Calculated properties

With GFN1-xTB (tight binding), we obtain for 2H-Si0.5Ge0.5 (-0.75% uniaxial strain along [1-100]) (remark: without LO-TO splitting) a highest optical phonon frequency at Γ of 337 1/cm. Measurements on Si0.5Ge0.5 (diamond-type random alloy, Fd-3m) find a highest zone-centre phonon of 490 cm⁻¹ (film, 300 K, Raman scattering).